First-principles data

cubic CsCdCl3 (Pm-3m) | RPBE | mean atomic volume 31.4 A^3/atom [observed: volume = 28.12 Å³/atom (diffraction)]
HPbOBr (Pnma) | PET-OMAD-S (machine-learned potential) | mean atomic volume 18.6 A^3/atom